Calculated properties

YPd4Cu2Si [R-3m], -1.5% biaxial strain in the (0001) plane by r²SCAN → strain along the (0001) plane normal 2.067 %
LaWO4 [C2/c, No. 15], under biaxial strain of +2% in the (010) plane by r²SCAN → density of electronic states g(E) within roughly 0.4 eV on either side of the Fermi level 0.454 states/eV per atom, strain energy 7.587 meV/atom, mean in-plane normal stress in the tension-positive convention 4.274 GPa
IrPtAg2Al4 [P4mm, No. 99] by MS-PBEl → density of electronic states g(E) within roughly 0.2 eV on either side of the Fermi level 0.292 states/eV per atom
C6H13ClN2 [Cmc21], at 3 GPa by r2SCAN+D3(BJ) → maximum first-shell bond length around hydrogen 1.088 Å, change in cell volume -13.32 %
AlW4 [I4/m, No. 87] by PBEsol → average volume per atom 15 A^3/atom
Ag4CuIn3 [P2/m, No. 10] by PET-OMat-S (machine-learned potential) → min. optical phonon freq. at Γ (imag. as negative) -34.87 cm⁻¹
V3Ta5 [P4/mmm, No. 123] by PBEsol → average volume per atom 16 A^3/atom
Ba2SrTlO [P4/mmm] by LAK → density of electronic states g(E) within roughly 0.2 eV on either side of the Fermi level 0.657 states/eV per atom
HgGaF5 [Immm, No. 71] by r²SCAN → calculated bandgap energy 2.6 eV
PdCoO2 delafossite, shear strain of +4.5% between the [1-100] and [0001] directions by r²SCAN → density of electronic states g(E) within roughly 0.2 eV on either side of the Fermi level 0.125 states/eV per atom, strain energy 3.962 meV/atom, σ_shear 2.764 GPa
antiperovskite Li3SeH by PBEsol → average volume per atom 12 A^3/atom
In4AlN4Sb [R3m, No. 160], under biaxial strain of +2% in the (0001) plane by r²SCAN → lattice constant a 3.448 Å, lattice parameter c 52.53 Å, ρ_calc 6.118 g cm⁻³, average distance from each atom to its closest neighbor 2.161 Å, shortest bond length from Al to its first coordination sphere 1.862 Å, maximum first-shell bond length around aluminum 2.054 Å
UCo2Ge2 [I4/mmm] by rVV10 → average volume per atom 16 A^3/atom; vs measured: volume = 15.81 Å³/atom (diffraction)
VCoGe [P4/nmm] by r²SCAN → ρ_calc 7.060 g cm⁻³, average distance from each atom to its closest neighbor 2.381 Å
TiFe2Cd [P4/mmm] by BEEF-vdW (remark: doubtful) → magnetic moment per atom 0.5 Bohr magnetons per atom
FeNi4 [I4/m, No. 87] by MACE-MPA-0 (machine-learned potential) → G_VRH 93.96 GPa, Hill-averaged Young's modulus 244.0 GPa, ν (Hill average) 0.298, longitudinal wave speed cL in a polycrystal 6.141 km/s, polycrystalline shear wave velocity 3.291 km/s, Debye temperature (elastic) 490.1 K
zircon-type ScVO4 [I41/amd, No. 141] by HSE06 → lattice constant a 6.787 Å, lattice parameter c 6.109 Å, ρ_calc 3.774 g cm⁻³, average distance from each atom to its closest neighbor 1.768 Å; vs measured: a = 6.779, c = 6.132 Å (powder X-ray diffraction), density = 3600 kg/m³
ZrPd3 [Pm-3m] by PET-OMAD-S (machine-learned potential) → average volume per atom 16 A^3/atom; vs measured: ZrPd3 (P63/mmc): volume = 15.74 Å³/atom (diffraction)
Pt7NiGe4 [C2/m] by HSE03 → density of electronic states g(E) within roughly 0.4 eV on either side of the Fermi level 0.276 states/eV per atom
Ag3NbO4 [I-42m, No. 121] by HSE06 → average volume per atom 17 A^3/atom
Cd4Mg6TeS3Se6 [Pm, No. 6] by MACE-MPA-0 (machine-learned potential) → average volume per atom 28 A^3/atom
WNbSeTe3 [P3m1, No. 156] by HSE06 → density of electronic states g(E) within roughly 0.4 eV on either side of the Fermi level 0.359 states/eV per atom
V8N [P42/mnm, No. 136] by HSE06 → average volume per atom 12 A^3/atom
TiOsFeAl [F-43m] by PBEsol → density of electronic states g(E) within roughly 0.2 eV on either side of the Fermi level 0.824 states/eV per atom, mean magnitude of the group velocity on the Fermi surface 2.698 10⁵ m/s, spin polarization near EF -53.29 %, G_VRH 107.7 GPa, Hill-averaged Young's modulus 278.2 GPa, second-order elastic constant C11 340.3 GPa
SrIr2Si2 [I4/mmm, No. 139] by PET-OMAD-S (machine-learned potential) → K0 115 GPa
CsK2Ag3C6 [C2/m] by HSE06 (remark: doubtful) → electron effective mass m* 0.75 m_0
Zn4Sn2S3Se3 [Cm, No. 8] by GW (G₀W₀@PBEsol) → calculated bandgap energy 1.4 eV
Ge3Sn2SeTe4 [Imm2], +3% biaxial strain in the (001) plane by HSE06 → calculated minimum direct band gap 0.353 eV, strain energy 14.77 meV/atom, mean in-plane normal stress in the tension-positive convention 2.668 GPa
Ag2Li2TiS4 [I-42m], -2% uniaxial strain along [001] by r²SCAN → median photon energy hν for optical transitions 4.561 eV, strain energy 0.800 meV/atom, uniaxial stress σ (positive in tension) -0.595 GPa
K2TiBr4I2 [C2/m, No. 12], 3 GPa by PBEsol → average volume per atom 29 A^3/atom
Cu2MnSiSSe3 [Cm, No. 8] by LC-ωPBE → calculated bandgap energy 6.7 eV
ZnZrF6 [P-31c, No. 163] by SG4 → formation enthalpy -3.1 eV/atom